Task: estimate the DFT-PBE result for tetragonal K1 La1 O6 Ru2 (#123) (+4.5% shear strain between [100] and [001]).
Answer: density of states N(E) averaged over approximately EF ± 0.2 eV 0.704 states/eV per atom, strain energy 5.325 meV per atom and σ_shear 3.059 GPa

Task: estimate the DFT-PBEsol result for LiMg2Mn3O8 (R3m) (at 10 GPa).
Answer: volumetric strain -5.574 %

Q: What does PET-OMat-S (machine-learned potential) give for rhombohedral ordered GeSe0.5Te0.5 (#166)?
A: The mean atomic volume is 24.9 Å3/atom.

Q: What does DFT-PBE give for a 2D slab of ordered W0.5Mo0.5Te2 (+2% uniaxial strain along a shortest lattice vector, other dimensions held)?
A: The work function Φ is 4.53 eV.

Q: What does rev-vdW-DF2 give for trigonal Ge2 Sc2 Te5 (#164) (+2% biaxial strain in the (0001) plane, other dimensions held)?
A: The calculated electronic band gap is 0.79 eV.

Task: estimate the MACE-MPA-0 (machine-learned potential) result for orthorhombic Ni3 Pt5 (#35) (+1% biaxial strain in the (100) plane).
Answer: strain energy 3.045 meV per atom and average in-plane normal stress (+ tensile, − compressive) 3.438 GPa

Task: estimate the DFT-PBEsol result for monoclinic Al3 N6 Sc2 Y1 (#12) (+2% biaxial strain in the (001) plane).
Answer: calculated electronic band gap 0.88 eV

Task: estimate the PBE+U result for a sheet of NiBrI (on the lattice of NiClI).
Answer: magnetic moment 0.67 Bohr magnetons per atom

Task: estimate the GFN1-xTB (tight binding) result for orthorhombic magnesium dititanate (MgTi2O5) (#36).
Answer: mean atomic volume 10.0 Å3/atom
In experiments on MgTi2O5 (Cmcm), the volume is 11.37 Å³/atom (diffraction).

Task: estimate the PBE+D3(BJ) result for hexagonal LGSe (LiGaSe2) (#187).
Answer: formation enthalpy -0.37 eV/atom

Q: What does DFT (LDA) give for monoclinic Ge2 O8 Si1 Sn1 (#12) (+3% biaxial strain in the (001) plane)?
A: The electron effective mass m* is 0.25 m_e.

Task: estimate the DFT-r2SCAN result for SD-Li2PNO2 (+2% biaxial strain in the (010) plane).
Answer: strain energy 5.068 meV per atom and average in-plane normal stress (+ tensile, − compressive) 4.154 GPa

Task: estimate the PET-OMAD-S (machine-learned potential) result for tetragonal ordered InAs0.5P0.5 (#115).
Answer: lowest Γ-point phonon frequency excluding acoustic modes (imaginary reported as negative) 57.82 cm⁻¹

Task: estimate the rev-vdW-DF2 result for rhombohedral C3 Ge1 Sn4 (#160) (+2.4% biaxial strain in the (0001) plane, other dimensions held).
Answer: density of states N(E) averaged over approximately EF ± 0.2 eV 0.186 states/eV per atom

Task: estimate the DFT-PBE result for rhombohedral Cu1 In1 (#166).
Answer: D_calc 7.955 g/cm³, mean NN distance 2.796 angstrom, unit-cell parameter a 3.202 angstrom, c lattice constant 12.58 angstrom and minimum nearest-neighbour distance for Cu 2.796 angstrom

Q: What does SevenNet-0 (machine-learned potential) give for trigonal Ga2 In1 N3 (#156)?
A: The formation enthalpy is -0.25 eV/atom.